Calculated properties

According to PET-OMat-S (machine-learned potential), Sr2CrVO6 (space group P4/mmm) (remark: not the ground state) has a lowest Γ-point phonon frequency excluding acoustic modes (imaginary reported as negative) of -214.1 cm⁻¹.

According to revPBE, YNbO4 (space group P-4m2) has a hole eff. mass (directional harmonic avg.) of 1.344 m_0.

At the PET-OMat-S (machine-learned potential) level, NbAlB4 (space group Pmmm) shows a modulus of rigidity (Hill average) of 146.1 GPa and a Young's modulus (Voigt–Reuss–Hill average) of 363.1 GPa.

As measured, LiNbO3 (R3c) has a band gap of 4.0 eV (approximate). At the LDA level, paraelectric LiNbO3 (space group R-3c) shows a calculated band gap E_g of 2.5 eV.

According to LDA, B2 RuZr (space group Pm-3m) (remark: without LO-TO splitting) has a maximum zone-center phonon frequency (no LO-TO splitting) of 199 cm⁻¹.

As measured, WS2 (P63/mmc) has a band gap of 1.4 eV (bulk, indirect). According to PBE0@PBE, 2H-WS2 (space group P63/mmc) has a calculated band gap E_g of 2.1 eV.

According to PET-OMAD-S (machine-learned potential), Mg2CdSbCl3 (space group P4/mmm) has an atomic volume of 24 Å^3/atom.

At the r²SCAN level, CuGaS2 (space group R-3m) (-3% biaxial strain parallel to (0001)) shows a near-Fermi-level density of states (DOS, window half-width ≈ 0.2 eV) of 0.299 states/eV per atom, an average v_F of 3.798 10⁵ m/s, a strain energy of 19.09 meV atom⁻¹ and a mean biaxial stress (tension positive) of -6.638 GPa.

At the PBEsol level, PbB2SiO6 (space group R-3) (remark: doubtful: it includes the strain energy of another functional's geometry) shows a ΔH_f of -2.3 eV/atom.

At the revTPSS level, T′-phase La2CuO4 (remark: doubtful) shows a near-Fermi-level density of states (DOS, window half-width ≈ 0.2 eV) of 0.110 states/eV per atom.

According to PBE, Cs2MnNiI6 (space group P-3m1) has an atomic volume of 41 Å^3/atom.

Experiment gives TaPbSe2 (P-6m2) at ambient pressure a volume of 23.96 Å³/atom (diffraction). According to revPBE, TaPbSe2 (space group P-6m2) (under an applied pressure of 3 GPa) has an atomic volume of 24 Å^3/atom.